Calculated properties

[DFT (PBEsol)] ordered Mg₀.₅Hg₀.₅O (Pmmn): lowest zone-center optical phonon frequency (negative if imaginary) = 44.65 cm-1
[DFT (r2SCAN)] C1 Ge1 Si6 Sn4 (C2), +2.4% (001) biaxial strain: D(E) averaged from about 0.4 eV below to about 0.4 eV above E_F = 0.114 states/eV per atom, E_strain = 10.40 meV atom⁻¹, mean in-plane stress (negative in compression) = 2.962 GPa
[PET-MAD-S 1.6 (machine-learned potential)] In4GaAs5 (I-4), on the lattice of In4GaP5: lowest zone-center optical phonon frequency (negative if imaginary) = 58.46 cm-1
[HSE06+BSE] F6 Zn1 Zr1 (R3̄): binding energy of the lowest zero-momentum exciton = 2.553 eV, energy of the lowest optically active exciton = 6.521 eV, RI at 589 nm (incl. excitons) = 1.571
[QSGW] AgGaSe2 (P-4m2): calculated bandgap = 1.50 eV; vs lab value: AgGaSe2 (chalcopyrite, I-42d): band gap 1.8 eV (298 K)
[PET-OMAD-S (machine-learned potential)] SrLaN4 (C2): formation enthalpy = -0.70 eV/atom
[DFT (r2SCAN)] Sc2BaSnO6 (R3): formation enthalpy = -3.05 eV/atom
[DFT (r2SCAN)] Mg1 O3 Zn2 (P3m1), +3% (0001) biaxial strain: average volume per atom = 12.3 Å^3/atom
[DFT-LDA] Ca3 Pb2 Sn1 Te6 (C2/m): hole effective mass (harmonic mean over directions) = 0.074 mₑ, CaSnTe₂–CaPbTe₂ mixing energy (P4/mmm endmembers as reference) = -0.069 meV atom⁻¹
[MACE-MPA-0+D3(BJ) (machine-learned potential)] ordered Cd₀.₂₅Hg₀.₂₅Zn₀.₅S (Cm): lowest zone-center optical phonon frequency (negative if imaginary) = 26.72 cm-1
[HSEsol] CrB-type YGe: calculated bandgap = 0.00 eV; vs lab value: band gap 0 eV (metallic, no gap)
[PET-OMAD-S (machine-learned potential)] Ga1 P1 S1 Zn1 (R3m): formation enthalpy = -0.60 eV/atom
[MACE-MPA-0 (machine-learned potential)] Rh5 Ta3 (Cmmm), -1.6% (001) biaxial strain: lowest zone-center optical phonon frequency (negative if imaginary) = 74.60 cm-1
[r²SCAN+D3(BJ)] Na2 Pt1 Se2 (Cmc2₁) (remark: doubtful: it includes the strain energy of another functional's geometry): formation enthalpy = -0.97 eV/atom
[DFT (PBEsol)] zinc-blende ZnS (F4̄3m), -1% uniaxial strain parallel to [001]: average volume per atom = 19.2 Å^3/atom; vs lab value: unstrained ZnS (F-43m): volume 19.84 Å³/atom (diffraction)
[hybrid DFT (HSE06)] F6 Ir1 Pb1 (R3̄): largest single-site spin moment (m_max) = 0.635 μB
[DFT-LDA] Al1 Ga2 Mn6 V3 (Immm) (remark: doubtful: it includes the strain energy of another functional's geometry): formation enthalpy = 0.00 eV/atom
[DFT (r2SCAN)] Ag1 C2 K1 (P4/mmm), -2.25% equibiaxial strain in (110), other strain components zero: lowest zone-center optical phonon frequency (negative if imaginary) = 64.81 cm-1
[DFT (PBEsol)] Au1 Cl2 K1 (C2/m): average high-frequency dielectric constant = 2.435, directionally averaged long-wavelength refractive index = 1.560
[DFT (r2SCAN)] Cr1 In1 O2 (R3̄m), +1% (112̄0) biaxial strain (remark: doubtful): spin polarisation of the electronic states near the Fermi level = 10.80 %
[rVV10] Sn3SSe5 (P3m1): lattice constant a = 3.902 Å, lattice constant c = 18.05 Å, volumetric mass density = 5.465 g/cc, average nearest-neighbour interatomic distance = 2.753 Å
[DFT (PBEsol)] Ag3 Mo1 Ru3 Ta1 (P6̄m2): formation enthalpy = 0.28 eV/atom
[DFT (r2SCAN)] Cs2 I4 In1 Na1 (P2/m), +3% (001) biaxial strain: calculated E_g (direct) = 3.204 eV
[r²SCAN+D3(BJ)] ordered Rb₀.₅K₀.₅Sr₀.₂₅Ca₀.₇₅Sb (Fmm2): calculated bandgap = 1.91 eV
[TPSS] Mo1 Si4 Ti1 W2 (Pm): D(E) averaged from about 0.2 eV below to about 0.2 eV above E_F = 0.513 states/eV per atom
[hybrid DFT (HSE06)] MgZrIrIn (F-43m), -3% uniaxial strain along [110]: calculated bandgap = 1.00 eV
[HSE12] Pd3 Zn1 (Pm3̄m), -0.75% (001) biaxial strain (remark: without LO-TO splitting): highest phonon wavenumber at q = 0 (without LO–TO splitting) = 216 cm-1
[HSE06+D3(BJ)] Mo1 S2 Se2 V1 (P3m1) (remark: doubtful): calculated bandgap = 0.32 eV
[DFT (PBEsol)] CsCl-type CoSi: D(E) averaged from about 0.2 eV below to about 0.2 eV above E_F = 0.896 states/eV per atom, average Fermi velocity = 2.575 10⁵ m/s, spin polarisation of the electronic states near the Fermi level = -54.35 %, largest single-site spin moment (m_max) = 0.482 μB
[hybrid DFT (HSE06)] Al2 Se1 Y2 (R3̄m), cell parameters taken from Y₂Ga₂Se: D(E) averaged from about 0.2 eV below to about 0.2 eV above E_F = 0.256 states/eV per atom
[DFT (PBEsol)] As1 Rh1 Te1 (P2₁3) (remark: doubtful): average high-frequency dielectric constant = 25.05, directionally averaged long-wavelength refractive index = 5.005
[DFT (PBEsol)] Mg1 N1 Sc1 Zr2 (P4/mmm): lowest zone-center optical phonon frequency (negative if imaginary) = 182.4 cm-1, phonon-limited in-plane resistivity ρ_ab at room temperature = 24.56 μΩ-cm, phonon contribution to the c-axis resistivity at room temperature = 19.22 μΩ-cm, electron-phonon coupling parameter = 0.269, electron mean free path at room temperature = 7.530 nm